DFT results

compound & space group & system & method & remark & result & measured \\
\hline
WAlB & Cmcm & - & PBEsol & - & atomic volume 11.5 Å3/atom & - \\
Hf$_{4}$O$_{5}$N$_{2}$ & I4cm & (100)-oriented surface & r2SCAN & - & E$_{surf}$ 2.24 J m-2 & - \\
Cs2PbGe & R3 & (3-2-12) surface & r2SCAN & may be polar & E$_{surf}$ 0.23 J m-2 & - \\
AgInAl$_{4}$Te$_{8}$ & C2 & - & HSE06 & - & calculated smallest direct gap 1.23 eV & - \\
half-Heusler ZrNiGe & F-43m & - & HSE06 with spin-orbit coupling where it matters, at 300 K & - & HSE06 electron DOS mass 1.57 m₀ & - \\
Li$_{3}$LuAt$_{6}$ & C2/m & - & r2SCAN & - & electronic dielectric permittivity ε$_{el}$ (r2SCAN meta-GGA) 4.70 & - \\
BeB2 & P63mc & - & linear response in r²SCAN & - & λ$_{ep}$ 0.39 & - \\
Sr$_{2}$ZnTaO$_{6}$ & R-3 & - & r²SCAN+D3 & - & atomic volume 12.4 Å3/atom & - \\
Be$_{4}$SiO$_{6}$ & C222 & - & r²SCAN, at 300 K with vibrations & - & r2SCAN volume at 300 K including vibrational effects 7.94 Å3/atom & - \\
Mg$_{2}$SiTe$_{4}$ & I-4 & (001)-oriented surface & r2SCAN & - & E$_{surf}$ 0.34 J m-2 & - \\
hexagonal W$_{2}$N$_{3}$ & - & - & r2SCAN & - & atomic volume 11.5 Å3/atom & - \\
AlSi$_{2}$Se$_{6}$ & I-42d & - & r²SCAN+rVV10 & the magnetic order is undecided & net magnetization 0.11 μB per atom & - \\
NaCl-type SnSe & - & - & r²SCAN+rVV10 & - & net magnetization 0.00 μB per atom & - \\
Sr$_{2}$CaOs$_{9}$Pt$_{3}$Sb$_{36}$ & P-3 & (11-20)-oriented surface & r2SCAN & may be polar & E$_{surf}$ 1.12 J m-2 & - \\
MgSn2Sb2 & Cmc21 & - & r²SCAN+rVV10 & - & bulk modulus 36 GPa & - \\
ScTaCN & P4/nmm & - & r2SCAN & - & calculated bandgap 0.00 eV & - \\
Rb3KLi2Fe2F12 & R3m & (01-12) surface, another cut & r2SCAN & - & E$_{surf}$ 0.42 J m-2 & - \\
LiAg$_{6}$Au & P4/mmm & - & r2SCAN & - & density ρ 10.46 g cm⁻³; energy relative to the most stable decomposition products 17 meV atom⁻¹; crystal binding energy relative to isolated atoms 2.89 eV atom⁻¹; density of states at the Fermi level 0.28 per eV per atom & - \\
CsTe$_{2}$O$_{6}$ & R-3m & - & HSE06 & - & calculated smallest direct gap 1.61 eV & band gap = 1.36 eV (powder, diffuse reflectance) \\
ScIn$_{6}$Se$_{2}$S$_{6}$ & Fm-3m & - & r2SCAN & - & net magnetization 0.00 μB per atom & - \\
K$_{2}$Zn$_{2}$As$_{2}$Br & I4/mmm & (001)-oriented surface & r2SCAN & - & E$_{vac}$ − E$_{F}$ 5.55 eV & - \\
AuTaO$_{3}$ & C2/m & - & r2SCAN & - & G-modulus 31 GPa; modulus of elasticity in tension 82 GPa & - \\
TeSeO$_{4}$ & Ima2 & - & HSE06 & - & ε$_{∞}$ 3.94; lowest zone-center optical phonon frequency 35 cm-1; frequency of the highest optical mode at the Γ point (LO–TO splitting included) 880 cm-1 & - \\
tetra-auricupride (CuAu) & - & - & r²SCAN+rVV10 & - & current spin polarization P (majority minus minority) 0.00 %; v$_{F}$ (rms) 12.27 10⁵ m/s; minimum plasma energy ħω_p over all directions 8.62 eV; electron mean free path–resistivity product λρ_0 7.9 10⁻¹⁶ Ω m²; best-axis resistivity scaling figure of merit ρ$_{0}$ × λ 7.6 10⁻¹⁶ Ω m²; resistivity scaling figure of merit ρ$_{0}$ × λ (worst axis) 8.6 10⁻¹⁶ Ω m² & - \\
Sb$_{2}$TeSe$_{2}$ & P-3m1 & temperature: 600, bands: hse06, carriers: holes, doping: 19 & perturbation theory (r²SCAN) & - & electronic contribution to the dielectric constant as entered in AMSET 22.5 & - \\
RbB$_{2}$AsO$_{6}$ & I-42d & - & r2SCAN & - & bulk modulus 80 GPa & - \\
PdSiSe$_{3}$ & C2/m & - & phonons at Γ and the response to a field (r²SCAN+rVV10) & - & static permittivity entered in the AMSET transport calculation 8.9; effective polar optical phonon energy 41 meV & - \\
CaAl$_{2}$Se$_{4}$ & Cccm & - & DD-r²SCANH with spin-orbit coupling & - & bandgap difference (lowest direct − fundamental, DD-r2SCANH) 0.17 eV & - \\
LiCu$_{2}$TaS$_{4}$ & P-42m & temperature: 300 & Boltzmann equation in r²SCAN & - & direction-averaged lattice contribution to the thermal conductivity at 300 K from Boltzmann transport theory at the r2SCAN level 5.06 W/mK; lowest directional κ$_{L}$ at 300 K (r2SCAN) 2.00 W/mK; κ$_{L}$,max/κ$_{L}$,min (r2SCAN, 300 K) 3.3; mode-averaged phonon linewidth normalized by frequency at 300 K with the r2SCAN meta-GGA 3.4 %; proportion of κ$_{L}$ due to wave-like phonon tunnelling at 300 K (Boltzmann equation, r2SCAN) 2.25 % & - \\
BaGa$_{2}$O$_{4}$ & P6$_{3}$ & - & r2SCAN & - & atomic volume 15.7 Å3/atom & - \\
WMoSeS$_{3}$ & P3m1 & - & r²SCAN+rVV10 & - & G-modulus 40 GPa; modulus of elasticity in tension 98 GPa & - \\
CsLaS$_{2}$ & R-3m & - & HSE06 & - & calculated smallest direct gap 3.53 eV; calculated band-gap energy (incl. SOC) 3.27 eV & - \\